Crystal; Symmetry; System; Method; Remark; Result; measured
WMoN; Imma; -; LDA; -; computed E_gap 0.00 eV; -
ordered Ge0.25Si0.75O2; Cmmm; under +3.38% shear between [010] and [001]; PBE; -; computed minimum direct band gap 3.890 eV; -
Zr4HfC2N3; I4/mmm; -; SevenNet-0 (machine-learned potential); -; "polycrystalline shear modulus in the Voigt-Reuss-Hill approximation 120.7 GPa; E_Hill 310.6 GPa; elastic modulus C11 391.6 GPa; elastic modulus C12 197.7 GPa; elastic modulus C13 128.5 GPa; elastic modulus C33 486.7 GPa"; -
W2MoSi6; C222; +1% biaxial strain in the (001) plane; PET-OMAD-S (machine-learned potential); without LO-TO splitting; highest optical phonon frequency at Γ 412 cm-1; -
ordered GaSb0.75As0.25; Amm2; at a pressure of 1.5 GPa; r2SCAN; -; mean atomic volume 26.6 Å³ per atom; -
Ag2NiSn; Pm; (001) biaxial strain, ε∥ = +2.25%, ε⊥ = 0; PBEsol; -; "electronic density of states near the Fermi level (within about 0.2 eV) 0.453 states/eV per atom; strain energy per atom 12.16 meV atom⁻¹; mean biaxial stress (tension positive) 4.981 GPa"; -
beta-ThNi2P2; -; (100) biaxial strain, ε∥ = +2.25%, ε⊥ = 0; PBEsol; -; "electronic density of states near the Fermi level (within about 0.2 eV) 0.469 states/eV per atom; strain energy per atom 17.47 meV atom⁻¹; mean biaxial stress (tension positive) 7.938 GPa"; -
ordered Hf0.6Ti0.4N; R-3m; (0001) biaxial strain, ε∥ = -2.25%, ε⊥ = 0; PET-OMAD-S (machine-learned potential); -; "strain energy per atom 20.44 meV atom⁻¹; mean biaxial stress (tension positive) -14.50 GPa"; -
HfSSe; P3m1; under +6.75% shear between [1-100] and [0001]; HSE06; -; computed E_gap 1.19 eV; -
EuIn2As2; P63/mmc; -; PBE+U; -; formation enthalpy -0.62 eV/atom; -
TiCrAlC; P3m1; at a pressure of 4 GPa; SevenNet-l3i5 (machine-learned potential); -; mean atomic volume 12.1 Å³ per atom; -
PbCd2S3; Cc; ordered variant in Cc; RPBE; -; relative energy E_rel (reference: Imm2 ordering) 0.040 meV atom⁻¹; -
tin; Cmmm; -; PBEsol+D3(BJ); doubtful: it relaxed to a cell whose proportions differ from the given one's by over 8%; mean atomic volume 26.7 Å³ per atom; Sn (I41/amd): volume 27.06 Å³/atom (298 K, diffraction)
VNbO4; Pmmm; -; PBE; -; "electronic density of states near the Fermi level (within about 0.4 eV) 0.521 states/eV per atom; spin polarization around the Fermi energy 68.54 %; largest local magnetic moment (spin contribution) 1.565 Bohr magnetons"; -
Cr4HfVC4; C2/m; -; PBE; -; magnetic moment 0.07 Bohr magnetons per atom; -
aluminum tantalate; Cmc21; uniaxial strain ε = +3% along [001]; PET-OMat-S (machine-learned potential); -; "strain energy per atom 3.493 meV atom⁻¹; uniaxial stress σ (positive in tension) 3.116 GPa"; -
FeCo2B; Pnma; -; MACE-MPA-0 (machine-learned potential); -; mean atomic volume 9.6 Å³ per atom; -
CdSn2ZnO4; P4mm; at a pressure of 3 GPa; PBE+D3(BJ); doubtful: the gap is so narrow that the bands may be inverted; hole eff. mass (directional harmonic avg.) 1.128 mₑ; -
Hg2Mg3S4Se; R3m; (0001) biaxial strain, ε∥ = +2%, ε⊥ = 0; PBEsol; -; "mean NN distance 2.524 angstrom; minimum first-shell coordination distance d_min of Hg 2.564 angstrom; maximum first-shell bond length around mercury 2.631 angstrom"; -
YLuO3; P3m1; -; PBE; -; θD from elastic constants 322.4 K; -
Tb2BiO2; I4/mmm; +3% biaxial strain parallel to (100); PBE; -; "electronic density of states near the Fermi level (within about 0.2 eV) 1.722 states/eV per atom; spin polarization around the Fermi energy -92.66 %; largest local magnetic moment (spin contribution) 5.738 Bohr magnetons; mean biaxial stress (tension positive) 2.498 GPa"; -
Hf2WMo3N6; P3m1; -; vdW-DF2; -; electronic density of states near the Fermi level (within about 0.4 eV) 0.412 states/eV per atom; -
ordered Hf0.5Zr0.5S2; -; freestanding sheet; r2SCAN; -; conduction band minimum below the vacuum level 5.22 eV; -
Pb4SnSe5; I4/mmm; +0.8% biaxial strain parallel to (001); GFN1-xTB (tight binding); -; "strain energy per atom 2.918 meV atom⁻¹; mean biaxial stress (tension positive) 2.267 GPa"; -